* ScAuAg2 (space group P4mm): SevenNet-0 (machine-learned potential) (remark: without LO-TO splitting) highest zone-center phonon frequency 197 cm⁻¹
* MoGa (space group Cmcm): BEEF-vdW formation energy 0.07 eV per atom
* Cs2RbWO3F3 (space group R3): DFT-PBEsol bulk modulus 34 GPa
* Y2Ni2Te (space group P-6m2), under biaxial strain of +1% in the (0001) plane: HSEsol+SOC density of states within about 0.2 eV of the Fermi level 0.668 states/eV per atom, energy relative to the unstrained cell 1.133 meV/atom, mean in-plane stress, positive in tension 1.285 GPa
* ScTi2InC (space group P4/mmm): WC formation energy -0.65 eV per atom
* In2S3 (indium(III) sulfide) (space group C2/m): DFT-PBEsol (remark: without LO-TO splitting) highest zone-center phonon frequency 303 cm⁻¹ [measured: In2S3 (tetragonal defect spinel, I41/amd): highest zone-centre phonon = 367 cm⁻¹ (Raman scattering)]
* Fr3LaF6 (space group I4/m): HSE12s calculated smallest direct gap 7.365 eV
* Sr2IrZnC (space group P4/mmm): DFT-PBEsol formation energy -0.14 eV per atom
* Pd5PtAg2 (space group P2/m): DFT-HSE06 density of states within about 0.2 eV of the Fermi level 0.787 states/eV per atom
* NiMo3Se8 (space group R-3): DFT (LDA) (remark: doubtful: it includes the strain energy of another functional's geometry) formation energy -0.17 eV per atom
* ZnN6 (space group C2), -0.8% biaxial strain in the (001) plane: r2SCAN+D3(BJ)-ATM mean electronic relative permittivity 2.951, long-wavelength refractive index (mean over directions) 1.718
* K2TaNbO6 (space group R3): DFT (LDA) mean electronic relative permittivity 3.736, long-wavelength refractive index (mean over directions) 1.933, birefringence (extraordinary less ordinary index) -0.316 [measured: KTa0.5Nb0.5O3 (alloy): refractive index = 2.275 (film, at 488 nm)]
* SrCuGa (space group P4/nmm): DFT-PBEsol elastic constant C33 49.27 GPa, elastic constant C44 16.90 GPa, Drude plasma energy (mean over directions) 4.146 eV, Drude plasma energy (in the basal plane) 4.798 eV, Drude plasma energy (along c) 2.350 eV, resistivity times mean free path, ρλ (mean over directions) 14.29 10⁻¹⁶ Ω m²
* RbCu2VS4 (space group Ama2): MACE-MPA-0 (machine-learned potential) (remark: without LO-TO splitting) highest zone-center phonon frequency 438 cm⁻¹
* Rh3P2 (space group P-4m2): DFT-HSE06 density of states within about 0.2 eV of the Fermi level 0.332 states/eV per atom
* Sr2CaTe3 (space group P-3m1): DFT-r2SCAN volume 36.0 Å³ per atom
* Ag2CuRu (space group I-4m2): DFT (LDA) net magnetic moment 0.27 μB per atom
* rutile GeO2 (space group P42/mnm), +2% uniaxial strain along [110]: DFT-r2SCAN lattice constant a 4.461 Å, lattice constant c 2.851 Å, density 6.125 g/cm³, mean distance to the nearest neighbour 1.875 Å, shortest distance from Ge to its first shell of neighbours 1.869 Å, longest distance from Ge to its first shell of neighbours 1.954 Å [measured: unstrained GeO2 (rutile, P42/mnm): a = 4.39, c = 2.86 Å; unstrained GeO2 (tetragonal, P42/mnm): density = 6.24 g/cm³]
* Ru2Ge (space group P-62m): DFT-r2SCAN formation energy 0.04 eV per atom
* MnCrB2 (space group Amm2): DFT-r2SCAN net magnetic moment 0.71 μB per atom
* LaZnGa (space group P4/nmm): HISS bulk modulus 54 GPa
* TiNiGe (space group Pnma), [010] axis strained uniaxially by +1%: DFT-r2SCAN volume 13.8 Å³ per atom
* La2ZrN3 (space group P-3m1): DFT-PBEsol elastic constant C33 331.4 GPa, elastic constant C44 110.3 GPa, Drude plasma energy (mean over directions) 4.749 eV, Drude plasma energy (in the basal plane) 4.830 eV, Drude plasma energy (along c) 4.581 eV, resistivity times mean free path, ρλ (mean over directions) 16.61 10⁻¹⁶ Ω m²
* Ta3Ti5 (space group P4/mmm): DFT-r2SCAN formation energy 0.12 eV per atom